{"compound": "chromium platinum oxide (CrPtO₂)", "space_group": "C2/m", "system": "-1% biaxial strain in the (010) plane", "method": "PBEsol", "longest distance from O to its first shell of neighbours [Å]": 1.986, "strain normal to the (010) plane [%]": 1.029}
{"compound": "HgPbSe2", "space_group": "P4/mmm", "method": "PET-MAD-S 1.6 (machine-learned potential)", "elastic constant C44 [GPa]": 18.12, "Poisson's ratio (Hill average)": 0.302, "longitudinal speed of sound in a polycrystal [km/s]": 3.102, "transverse speed of sound in a polycrystal [km/s]": 1.651, "elastic Debye temperature [K]": 183.6}
{"compound": "orthorhombic perovskite barium titanium oxide", "system": "+1% uniaxial strain along [010]", "method": "rigid-ion Morse (force field)", "remark": "doubtful", "energy relative to the unstrained cell [meV/atom]": 0.870, "uniaxial stress, positive in tension [GPa]": 2.208}
{"compound": "indium gallium oxide (InGaO₃)", "space_group": "Pm-3m", "method": "PBEsol", "formation energy [eV/atom]": -1.12}
{"compound": "cesium lithium manganese oxide (Cs₂Li₃MnO₄)", "space_group": "Ibam", "method": "PBE+U", "largest spin moment on one atom [μB]": 3.730}
{"compound": "Mn3Ir", "space_group": "P63/mmc", "method": "r2SCAN", "density of states within about 0.2 eV of the Fermi level [states/eV per atom]": 1.038}
{"compound": "rutile HfO2", "space_group": "P42/mnm", "system": "+0.8% biaxial strain in the (001) plane", "method": "LDA", "electron effective mass [m_e]": 0.71}
{"compound": "LiNbO3", "space_group": "P4mm", "experimental value": "LiNbO3 (rhombohedral, R3c): formation enthalpy -1342 kJ/mol (powder, 298 K, oxide melt solution calorimetry with thermochemical cycle)", "method": "r²SCAN+rVV10", "formation energy [eV/atom]": -2.65}
{"compound": "ferric bromide", "space_group": "R-3", "system": "-2.4% biaxial strain in the (0001) plane", "method": "rVV10", "volume [Å³/atom]": 26.1}
{"compound": "Mn2Ge2Se3Te", "space_group": "Pm", "system": "-2.4% uniaxial strain along [100], other dimensions held", "method": "rev-vdW-DF2", "mean distance to the nearest neighbour [Å]": 2.683, "shortest distance from Se to its first shell of neighbours [Å]": 2.632, "longest distance from Se to its first shell of neighbours [Å]": 3.013}
{"compound": "Br1 Cs1 Ge1 I2", "space_group": "Pmmm", "system": "+1.6% biaxial strain in the (001) plane", "method": "PBEsol", "energy relative to the unstrained cell [meV/atom]": 2.517, "mean in-plane stress, positive in tension [GPa]": 0.677}
{"compound": "Cd5 Pb1 S2 Se4", "space_group": "Cm", "system": "-1.5% uniaxial strain along [010]", "method": "PBEsol", "energy relative to the unstrained cell [meV/atom]": 0.888, "uniaxial stress, positive in tension [GPa]": -0.605}
{"compound": "tin bismuth telluride (SnBi₄Te₇)", "space_group": "P-3m1", "system": "+3.6% biaxial strain in the (0001) plane, other dimensions held", "method": "HSE06@PBE", "remark": "doubtful: the step to a band edge, which was taken from another method's bands, may not hold here", "computed smallest direct gap [eV]": 0.516}
{"compound": "CSi3O8", "space_group": "P3m1", "method": "PBEsol", "electron effective mass [m_e]": 0.61}
{"compound": "cubic perovskite barium ruthenium trioxide", "space_group": "Pm-3m", "experimental value": "BaRuO3 (R-3m): volume 13.78 Å³/atom (diffraction)", "method": "RPBE", "remark": "doubtful", "volume [Å³/atom]": 13.7}
{"compound": "Al1 As4 Ga1 In4 Sb2", "space_group": "P3m1", "system": "-0.8% uniaxial strain along [1-100]", "method": "AM05", "computed band gap [eV]": 0.00}
{"compound": "titanium(II) bromide", "system": "nanosheet, -1.2% uniaxial strain along a shortest lattice vector", "method": "HSE06", "ionization potential [eV]": 4.89}
{"compound": "Mg3ZnSe4", "space_group": "Cmmm", "method": "PBE", "formation energy [eV/atom]": -1.00}
{"compound": "Ge1 O1 Te3", "space_group": "Cm", "method": "rev-vdW-DF2", "mean distance from the Ge site to its first shell of neighbours [Å]": 2.754}
{"compound": "ordered Hf₂Al₀.₅Ga₀.₅", "space_group": "P4/mcc", "method": "PET-MAD-S 1.6 (machine-learned potential)", "formation energy [eV/atom]": -0.39}
{"compound": "indium iron oxide (InFeO₃)", "space_group": "Pm-3m", "method": "PBE+U", "magnetic moment [μB/atom]": 0.88}
{"compound": "titanium molybdenum silicide (TiMoSi₄)", "space_group": "Amm2", "method": "r2SCAN", "volume [Å³/atom]": 14.1}
{"compound": "ordered Ba₀.₇₅Sr₀.₂₅Si₂", "space_group": "R32", "method": "PET-OMat-S (machine-learned potential)", "lowest optical phonon at the zone centre (negative if imaginary) [cm⁻¹]": 59.85}
{"compound": "InAlO3", "space_group": "Pm-3m", "system": "on the lattice of YAlO3", "method": "r²SCAN+rVV10", "density of states within about 0.2 eV of the Fermi level [states/eV per atom]": 0.167}